formula & space group & theory & remark & result & experiment \\
\hline
NaUN2 & R-3m & GGA-PBE & - & maximum magnetic moment on an individual atom 0.85 Bohr magnetons; Js 0.19 T; absolute DOS spin polarization at EF 100 %; E(lowest non-FM order) − E(FM) 0.0 meV per magnetic atom & - \\
Ni4PdO5 & I4/m & r2SCAN+U & - & maximum magnetic moment on an individual atom 1.65 Bohr magnetons; Js 0.00 T & - \\
FeCoSi & Pnma & r²SCAN & - & maximum magnetic moment on an individual atom 2.66 Bohr magnetons; Js 1.03 T; absolute DOS spin polarization at EF 8 %; E(lowest non-FM order) − E(FM) 78 meV per magnetic atom & - \\
Li7Co2O7 & P-31m & r²SCAN & the magnetic order is undecided & maximum magnetic moment on an individual atom 0.35 Bohr magnetons; Js 0.08 T; absolute DOS spin polarization at EF 100 %; E(lowest non-FM order) − E(FM) 0.0 meV per magnetic atom & - \\
U3P2S2 & I-4 & r²SCAN & - & maximum magnetic moment on an individual atom 2.38 Bohr magnetons; Js 0.63 T; absolute DOS spin polarization at EF 100 %; E(lowest non-FM order) − E(FM) 38 meV per magnetic atom & - \\
LaGdRhTe3 & Cmcm & r²SCAN & - & maximum magnetic moment on an individual atom 7.03 Bohr magnetons; Js 0.00 T; absolute DOS spin polarization at EF 0.0 %; E(lowest non-FM order) − E(FM) -2 meV per magnetic atom & - \\
U3Ir4Ge4 & Immm & r²SCAN & - & maximum magnetic moment on an individual atom 2.21 Bohr magnetons; Js 0.00 T; absolute DOS spin polarization at EF 0.0 %; E(lowest non-FM order) − E(FM) -30.8 meV per magnetic atom & - \\
Li2Mn3Zn2As4 & I-42m & r2SCAN+rVV10 & - & maximum magnetic moment on an individual atom 4.11 Bohr magnetons; Js 0.00 T; E(lowest non-FM order) − E(FM) -306 meV per magnetic atom & - \\
calcite-type iron(III) borate & - & GGA-PBE & - & maximum magnetic moment on an individual atom 3.72 Bohr magnetons; Js 0.00 T; E(lowest non-FM order) − E(FM) -258 meV per magnetic atom & ordered moment = 4.7 μB (for Fe, at 77 K), saturation magnetisation = 0.0115 T (300 K, weak ferromagnetic moment) \\
Zr2RuAl3 & P63/mmc & r²SCAN & - & maximum magnetic moment on an individual atom 0.17 Bohr magnetons; Js 0.06 T; absolute DOS spin polarization at EF 46 %; E(lowest non-FM order) − E(FM) 7 meV per magnetic atom & - \\
Na3NiO4 & Pmn21 & r²SCAN & - & maximum magnetic moment on an individual atom 0.50 Bohr magnetons; Js 0.00 T; E(lowest non-FM order) − E(FM) -5 meV per magnetic atom & - \\
La3FeO5 & Pm & r2SCAN+U & - & maximum magnetic moment on an individual atom 2.70 Bohr magnetons; Js 0.00 T; E(lowest non-FM order) − E(FM) -12 meV per magnetic atom & - \\
Nb3As7 & Im-3m & r²SCAN & - & maximum magnetic moment on an individual atom 0.19 Bohr magnetons; Js 0.08 T; absolute DOS spin polarization at EF 6 %; E(lowest non-FM order) − E(FM) 5 meV per magnetic atom & - \\
CoMn2F6 & P-1 & r2SCAN+U & - & maximum magnetic moment on an individual atom 4.26 Bohr magnetons; Js 0.21 T; E(lowest non-FM order) − E(FM) -20.2 meV per magnetic atom & - \\
Co2OI2 & I4/mmm & r2SCAN+U+rVV10 & - & maximum magnetic moment on an individual atom 2.46 Bohr magnetons; Js 0.00 T; E(lowest non-FM order) − E(FM) -38 meV per magnetic atom & - \\
Ti2Co4CdSn & R-3m & GGA-PBEsol & - & maximum magnetic moment on an individual atom 0.76 Bohr magnetons; Js 0.23 T; absolute DOS spin polarization at EF 76 %; E(lowest non-FM order) − E(FM) 12 meV per magnetic atom & - \\
CaMnO3 & R-3c & r2SCAN+U & - & maximum magnetic moment on an individual atom 2.52 Bohr magnetons; Js 0.00 T; E(lowest non-FM order) − E(FM) -33 meV per magnetic atom & CaMnO3 (orthorhombic perovskite, Pnma): ordered moment = 2.75 μB (for Mn) \\
V5F12 & C2/m & r2SCAN+U & the magnetic order is undecided & maximum magnetic moment on an individual atom 2.15 Bohr magnetons; Js 0.70 T; E(lowest non-FM order) − E(FM) 1 meV per magnetic atom & - \\
Ca2MnTiO6 & P21/c & r2SCAN+U & - & maximum magnetic moment on an individual atom 2.55 Bohr magnetons; Js 0.00 T; E(lowest non-FM order) − E(FM) -10 meV per magnetic atom & - \\
Ni3Fe2Te2O12 & R3 & r²SCAN & - & maximum magnetic moment on an individual atom 3.91 Bohr magnetons; E(lowest non-FM order) − E(FM) -64 meV per magnetic atom & - \\
CsMnFeSe3 & C2/m & r2SCAN+rVV10 & - & maximum magnetic moment on an individual atom 3.83 Bohr magnetons; Js 0.00 T; E(lowest non-FM order) − E(FM) -426.1 meV per magnetic atom & - \\
gamma-iron(III) oxyhydroxide & Cmc21 & r²SCAN & - & maximum magnetic moment on an individual atom 3.82 Bohr magnetons; Js 0.00 T; E(lowest non-FM order) − E(FM) -175 meV per magnetic atom & FeO(OH) (Pnma): ordered moment = 3.8 μB (powder, for Fe, quoted from Bocquet and Kennedy); FeO(OH) (goethite, Pnma): saturation magnetisation = 0.0025 T (weak parasitic ferromagnetism, approximate) \\
Zr3FeB5 & Amm2 & GGA-PBE & - & maximum magnetic moment on an individual atom 0.85 Bohr magnetons; Js 0.00 T; absolute DOS spin polarization at EF 0.0 %; E(lowest non-FM order) − E(FM) 0.0 meV per magnetic atom & - \\
Fe6NiInH2 & Fm-3m & r²SCAN & - & maximum magnetic moment on an individual atom 2.50 Bohr magnetons; Js 1.81 T; absolute DOS spin polarization at EF 50 %; E(lowest non-FM order) − E(FM) 182 meV per magnetic atom & - \\
Eu2Pt2O7 pyrochlore & - & r2SCAN+rVV10 & the magnetic order is undecided & maximum magnetic moment on an individual atom 5.93 Bohr magnetons; Js 1.03 T; absolute DOS spin polarization at EF 92 % & - \\
Co3F7 & P-1 & r2SCAN+U & the magnetic order is undecided & maximum magnetic moment on an individual atom 3.05 Bohr magnetons; Js 0.18 T; E(lowest non-FM order) − E(FM) -24 meV per magnetic atom & - \\
Na3ZnMnO5 & P21 & r²SCAN & the magnetic order is undecided & maximum magnetic moment on an individual atom 1.47 Bohr magnetons; Js 0.00 T; E(lowest non-FM order) − E(FM) 0.0 meV per magnetic atom & - \\
Mo5FeB2 & I4/mcm & r²SCAN & - & maximum magnetic moment on an individual atom 2.27 Bohr magnetons; Js 0.00 T; absolute DOS spin polarization at EF 0.0 %; E(lowest non-FM order) − E(FM) -45 meV per magnetic atom & - \\
NiPt2Al2 & P4/m & r²SCAN & the magnetic order is undecided & maximum magnetic moment on an individual atom 0.57 Bohr magnetons; Js 0.05 T; absolute DOS spin polarization at EF 23 %; E(lowest non-FM order) − E(FM) 0.0 meV per magnetic atom & - \\
K2CoO2 & Ibam & r²SCAN & - & maximum magnetic moment on an individual atom 2.31 Bohr magnetons; Js 0.00 T; E(lowest non-FM order) − E(FM) -35 meV per magnetic atom & - \\
NaEuPO4 & P1 & r²SCAN & the magnetic order is undecided & maximum magnetic moment on an individual atom 6.83 Bohr magnetons; Js 0.91 T; E(lowest non-FM order) − E(FM) 1 meV per magnetic atom & - \\
Ni7Ti2O11 & C2/m & r²SCAN & the magnetic order is undecided & maximum magnetic moment on an individual atom 1.58 Bohr magnetons; Js 0.12 T; E(lowest non-FM order) − E(FM) -132 meV per magnetic atom & - \\